{"formula": "cubic RbBH₄", "sg": "F4̄3m, No. 216", "xc": "B3LYP", "bulk modulus B_0 [GPa]": 12, "observed": "RbBH4 (Fm-3m): bulk modulus 14.5 GPa"}
{"formula": "AlB2-type ZrB₂", "sg": "P6/mmm, No. 191", "xc": "revPBE+D3", "bulk modulus B_0 [GPa]": 255, "observed": "bulk modulus 218 GPa"}
{"formula": "Li2O", "sg": "Fm-3m", "xc": "r²SCAN, Reuss's bound at 300 K", "bulk modulus B_0 [GPa]": 78, "observed": "bulk modulus 75 GPa (antifluorite (alpha), powder XRD under pressure)"}
{"formula": "alpha-Li2IrO3", "sg": "C2/m", "xc": "AM05", "bulk modulus B_0 [GPa]": 123, "observed": "bulk modulus 106 GPa (single crystal, synchrotron single-crystal XRD to 3.8 GPa)"}